First-principles data

crystal; symmetry; case; theory; remark; result; measured
LaNi3PtAl6; Amm2; -; SevenNet-0 (machine-learned potential); without LO-TO splitting; top optical phonon 354 cm⁻¹; -
NaCa2BiO5; Immm; -; MACE-MPA-0 (machine-learned potential); -; volume 15.8 Å³ per atom; -
Sr5Bi2OTe; P4/mmm; at 4.5 GPa; r2SCAN meta-GGA; -; volume 30.5 Å³ per atom; -
RbZnCO3F; P-6m2; -; r2SCAN meta-GGA; -; "density 4.092 g/cm³; mean distance to the nearest neighbour 1.727 Å; lattice constant a 5.015 Å; lattice constant c 4.283 Å; mean distance from the Zn site to its 8 nearest neighbours 2.420 Å"; -
C7H5NS5; P-1; uniaxial strain ∥ [100]: -1%; r2SCAN+D3(BJ); -; "energy relative to the unstrained cell 0.216 meV/atom; uniaxial stress, positive in tension -0.526 GPa"; -
La4Ir3Ge; Pmm2; -; r2SCAN meta-GGA; -; "lattice constant a 4.201 Å; lattice constant b 4.360 Å; lattice constant c 10.81 Å; density 10.10 g/cm³; mean distance to the nearest neighbour 2.852 Å; shortest distance from Ge to its first shell of neighbours 2.597 Å"; -
RuGa; Immm; -; r2SCAN+SOC; -; volume 14.2 Å³ per atom; RuGa (Pm-3m): volume = 13.64 Å³/atom (diffraction)
Sc2TiCu; P4/mmm; uniaxial strain ∥ [001]: -1.5%; r2SCAN meta-GGA; -; "density of states within about 0.2 eV of the Fermi level 1.161 states/eV per atom; mean Fermi velocity 2.389 10⁵ m/s; energy relative to the unstrained cell 0.778 meV/atom; uniaxial stress, positive in tension -0.835 GPa"; -
CdTiCl6; R-3; -; r2SCAN meta-GGA; -; "onset of strong absorption (10 per μm) 2.411 eV; reflectance at 589 nm 21.56 %; refractive index at 589 nm 2.734; extinction coefficient at 589 nm 0.004; refractive index at 193 nm 1.385; extinction coefficient at 193 nm 1.063"; -
Pd2CuSn; Pmmn; -; DFT (PBEsol); -; density of states within about 0.4 eV of the Fermi level 0.372 states/eV per atom; -
TaS2; P-6m2; -; HSE06+D3(BJ); -; density of states within about 0.4 eV of the Fermi level 0.511 states/eV per atom; -
B2 NiMn; Pm-3m; uniaxial strain ∥ [001]: -2%; DFT (PBEsol); doubtful; energy relative to the unstrained cell -0.523 meV/atom; -